Computed values

HSEsol run on BiSbSe3, two-dimensional (2D) nanosheet, +1% in-plane biaxial strain finished: theoretical direct band gap = 1.201 eV
GW (G0W0@PBE) run on ordered W0.5Mo0.5S2 [P-6m2] finished: theoretical electronic band gap = 1.28 eV [experimental value: W0.5Mo0.5S2 (alloy, P63/mmc): band gap = 1.4 eV (photoluminescence at ambient conditions)]
LDA run on WTeO6 [P4/mmm] finished: D(E) averaged from about 0.2 eV below to about 0.2 eV above E_F = 0.060 states/eV per atom
RPBE run on Ta3NbO10 [Cm], +1.5% biaxial strain in the (100) plane, other dimensions held (remark: doubtful) finished: m_e* = 0.45 m_0
PBEsol run on alarsite (aluminum orthoarsenate), constrained to the AlPO4 lattice (remark: doubtful) finished: direction-averaged hole mass m_h (harmonic mean) = 4.015 m_0
r²SCAN run on ScLuAl2O6 [I-42m] finished: V/N = 9.6 Å3/atom
PBE run on lead zirconate titanate 50/50 [Amm2] finished: E_f = -2.38 eV/atom
PET-MAD-S 1.6 (machine-learned potential) run on Cu6CdCl8 [Fm-3m] finished: V/N = 17.7 Å3/atom
WC run on cubic caesium tin bromide, +2% [110] uniaxial strain finished: direction-averaged hole mass m_h (harmonic mean) = 0.064 m_0
rev-vdW-DF2 run on Ge2As2Te5 [P-3m1], biaxially strained by -1% in the (0001) plane finished: out-of-plane strain ε_⊥ for the (0001) orientation = 1.206 %
BLYP run on Sr2GeVO6 [P-3m1] (remark: doubtful: it includes the strain energy of another functional's geometry) finished: E_f = -2.34 eV/atom
PBEsol run on Mn9InGa2 [P-62m] (remark: doubtful) finished: cell length a = 4.505 Å, c = 8.082 Å, mass per unit volume = 8.750 g/cm³, mean nearest-neighbor separation = 2.446 Å, minimum first-shell distance around In = 2.601 Å, first-shell In bond distance (max.) = 2.654 Å
RPBE run on PbCaFeTaO6 [F-43m] finished: largest on-site spin moment = 4.069 μ_B
PBE+D3(BJ) run on Ag3AuCl4 [I4/mmm] finished: D(E) averaged from about 0.2 eV below to about 0.2 eV above E_F = 0.082 states/eV per atom
PBE run on CoZrF6 [Fm-3m], on the lattice of CrZrF6 finished: mean nearest-neighbor separation = 2.048 Å, average of the 6 shortest interatomic distances from the Co site = 2.082 Å
PBE run on cubic dititanium carbide finished: D(E) averaged from about 0.4 eV below to about 0.4 eV above E_F = 0.544 states/eV per atom, Hill-averaged shear modulus G_H = 79.50 GPa, E_VRH = 200.7 GPa, elastic stiffness constant C11 = 201.4 GPa, elastic stiffness constant C12 = 110.2 GPa, elastic stiffness constant C44 = 115.3 GPa
PBEsol run on MoAg [Cmmm], +2.25% shear strain between [010] and [100] finished: D(E) averaged from about 0.2 eV below to about 0.2 eV above E_F = 0.672 states/eV per atom, average Fermi velocity = 5.643 10⁵ m/s, E_strained − E_unstrained = 3.504 meV/atom, shear stress component = 3.131 GPa
PET-MAD-S 1.6 (machine-learned potential) run on Zr10Al6O [P-31m], -1.2% biaxial strain in the (11-20) plane finished: V/N = 19.2 Å3/atom
MACE-MPA-0 (machine-learned potential) run on Hg4SSeTe2 [P3m1] finished: elastic stiffness constant C44 = 11.63 GPa, Poisson's ratio (Voigt–Reuss–Hill average) = 0.340, aggregate compressional wave velocity V_P = 2.748 km s⁻¹, transverse elastic wave velocity in the polycrystal = 1.352 km s⁻¹, θ_D from the mean sound velocity = 140.8 K
PBE run on GeBiGaTe4 [I-4m2], on the lattice of GeBiSbTe4 finished: mean nearest-neighbor separation = 2.911 Å, average of the 6 shortest interatomic distances from the Ga site = 2.989 Å
GW (G0W0@PBE) run on CdSnMgO3 [P4mm], under 4 GPa pressure finished: theoretical electronic band gap = 1.80 eV
PET-OMAD-S (machine-learned potential) run on simple cubic arsenic finished: bulk modulus K = 82 GPa [experimental value: As (R-3m): bulk modulus = 41.2 GPa (single crystal, single-crystal X-ray diffraction in helium at room temperature)]
PBE run on aluminium nitride finished: Hill-averaged shear modulus G_H = 121.4 GPa, E_VRH = 301.5 GPa, elastic stiffness constant C11 = 375.3 GPa, elastic stiffness constant C12 = 127.8 GPa, elastic stiffness constant C13 = 97.57 GPa [experimental value: shear modulus = 131 GPa, Young's modulus = 345 GPa (bulk value), C11 = 410.5 GPa (single crystal, ultrasonic pulse-echo), C12 = 140 GPa (wurtzite, 300 K), C13 = 100 GPa (wurtzite, 300 K)]
PBE run on wurtzite gallium monophosphide [P6_3mc] finished: elastic stiffness constant C33 = 174.0 GPa, elastic stiffness constant C44 = 41.13 GPa, Poisson's ratio (Voigt–Reuss–Hill average) = 0.231, empirical Vickers hardness estimate = 7.567 GPa, aggregate compressional wave velocity V_P = 5.984 km s⁻¹, transverse elastic wave velocity in the polycrystal = 3.538 km s⁻¹ [experimental value: GaP (F-43m): Poisson's ratio = 0.31 (single crystal), longitudinal speed of sound = 6.32 km/s (298 K), transverse speed of sound = 3.75 km/s; GaP (zincblende, F-43m): hardness = 940 kgf/mm²]